Simulation summary

CoRh₃Fe₂Ga₂ (Fmmm, #69) by r2SCAN => net magnetic moment 1.17 μB/atom
NaAcPb₂Se₄ (I4/mmm, #139) by mTASK => hole mass (harmonic mean over directions) 0.184 m_e
ordered SnSSe₀.₅Te₀.₅ (P3m1, #156) by LDA (remark: without LO-TO splitting) => highest zone-center phonon frequency 313 cm-1
AlB2N3 (I-4m2) by r2SCAN (remark: without LO-TO splitting) => highest zone-center phonon frequency 1128 cm-1
Zn2P (C2/m) by LDA => volume 14.5 Å³/atom
NiSn₄ (I4/mmm, #139), (001) in-plane biaxial strain of +1.2% by PBEsol => volume 23.7 Å³/atom
Ba₂ScRuO₆ (Fm3̄m, #225) by PBEsol (remark: not the ground state; doubtful: differences from other cells or methods may come from unequal k-meshes, smearings or other settings) => largest spin moment on one atom 1.309 μB; vs experiment: ordered moment = 2.04 μB (for Ru, 3 K, neutron powder diffraction)
ordered Ga₀.₅In₀.₅P (C2/m, #12) by r2SCAN => highest zone-centre vibration of the computed cell 462.9 cm⁻¹
RbTl3Si2Se6 (P1) by SG4 (remark: doubtful: it includes the strain energy of another functional's geometry) => energy of mixing from Tl2SiSe3 and Rb2SiSe3 in the P-1 structure -4.537 meV/atom
YCu₅Sb (P4/mmm, #123) by SevenNet-0 (machine-learned potential) => formation energy 0.06 eV/atom
KTlTeSe₄ (Cm, #8) by r2SCAN+SOC => mean electron effective mass 0.29 m_e
Pb₃SSe₂ (C2/c, #15) by PBEsol => shear modulus (Hill average) 30.68 GPa, Young's modulus (Hill average) 77.69 GPa, Poisson's ratio (Hill average) 0.266, longitudinal speed of sound in a polycrystal 3.433 km/s, transverse speed of sound in a polycrystal 1.939 km/s